DFT results

DFT (PBEsol) run on YMn2AlC in Cmcm finished: volume = 14 Å³/atom
DFT (r2SCAN) run on Zr3BN5 in Pnma finished: volume = 12 Å³/atom
r2SCAN+rVV10 run on Cu3Al in C2 finished: volume = 12 Å³/atom
r2SCAN+rVV10 run on Sr2SnC3 in Fmmm finished: volume = 23 Å³/atom
r2SCAN+U run on CaMn(PO4)2 in C2/m finished: volume = 12 Å³/atom
r2SCAN+rVV10 run on LaAlGeS5 in P21/c finished: volume = 24 Å³/atom
DFT (r2SCAN) run on Hf2VRu3 in P-3m1 finished: volume = 16 Å³/atom
DFT (r2SCAN) run on CaCr6Sn in P21/m finished: volume = 17 Å³/atom
r2SCAN+rVV10 run on Zn4As2Se in P-4m2 finished: volume = 21 Å³/atom
DFT (r2SCAN) run on Hf2ZrTaFe8 in P3m1 finished: volume = 14 Å³/atom
DFT (r2SCAN) run on Ba3ZrO5 in P2/c finished: volume = 18 Å³/atom
DFT (r2SCAN) run on Cu3ZrO4 in C2/m finished: volume = 13 Å³/atom
DFT (r2SCAN) run on Hf2SiO6 in C2/c finished: volume = 12 Å³/atom
r2SCAN+U run on Zn2CoF6 in P-421m finished: volume = 12 Å³/atom
r2SCAN+rVV10 run on AlSiNSeF2 in Pm finished: volume = 15 Å³/atom
DFT (r2SCAN) run on Mn3Zn2Ge5 in P3 finished: volume = 17 Å³/atom
DFT (r2SCAN) run on Ba2Mg3O5 in Pmmn finished: volume = 14 Å³/atom
DFT (r2SCAN) run on LaNdAl2O6 in P4/nbm finished: volume = 11 Å³/atom
r2SCAN+rVV10 run on Cu2GeSb2S6 in Cm finished: volume = 24 Å³/atom
r2SCAN+rVV10 run on YAlAs2 in Pnma finished: volume = 25 Å³/atom
DFT (r2SCAN) run on Be3P2 in P63/mmc finished: volume = 14 Å³/atom
r2SCAN+rVV10 run on tetragonal SnO finished: volume = 17 Å³/atom [lab value: volume 17.46 Å³/atom (diffraction)]
r2SCAN+U+rVV10 run on delafossite CuFeO2 in R-3m finished: volume = 11 Å³/atom [lab value: volume 11.41 Å³/atom (diffraction)]
DFT (r2SCAN) run on TaWOs4Al2 in P4/mmm finished: volume = 15 Å³/atom